Computed values

## SbAsF6 in Pm
PBE+D3(BJ) results
calculated direct band gap: 5.057 eV

## HfSiO4 in P-3m1
r²SCAN results
remark: doubtful: it includes the strain energy of another functional's geometry
ΔEf: -3.13 eV per atom
measured: HfSiO4 (I41/amd): formation enthalpy = -2050 kJ/mol (powder, 298 K, drop solution calorimetry)

## ordered AlP0.375As0.625 in R3m
PET-MAD-S 1.6+D3(BJ) (machine-learned potential) results
Hill shear modulus: 42.71 GPa
Hill-averaged Young's modulus: 107.5 GPa
c11: 139.6 GPa
c12: 45.77 GPa
c13: 36.75 GPa
c33: 150.2 GPa

## TiNb3Si2C6 in P3m1
GGA-PBE results
N(E) within ~0.4 eV of EF: 0.303 states/eV per atom

## InNbO4 in Cmmm, +1% biaxial strain in the (001) plane
LDA results
V/N: 12.3 Å³/atom
measured: unstrained InNbO4 (P2/c): volume = 11.96 Å³/atom (diffraction)

## θ-TaN in P-6m2, +1.5% biaxial strain in the (0001) plane
SevenNet-0 (machine-learned potential) results
V/N: 11.2 Å³/atom
measured: unstrained TaN (P-6m2): volume = 10.78 Å³/atom (diffraction)

## rock-salt ScSb in Fm-3m
MACE-MPA-0 (machine-learned potential) results
K0: 66 GPa
measured: bulk modulus = 58 GPa

## 6H-silicon carbide, +2% (10-10) biaxial strain, out-of-plane dimension fixed
Tersoff (force field) results
E(ε) − E(0): 14.34 meV/atom
⟨σ∥⟩ (tension positive): 10.63 GPa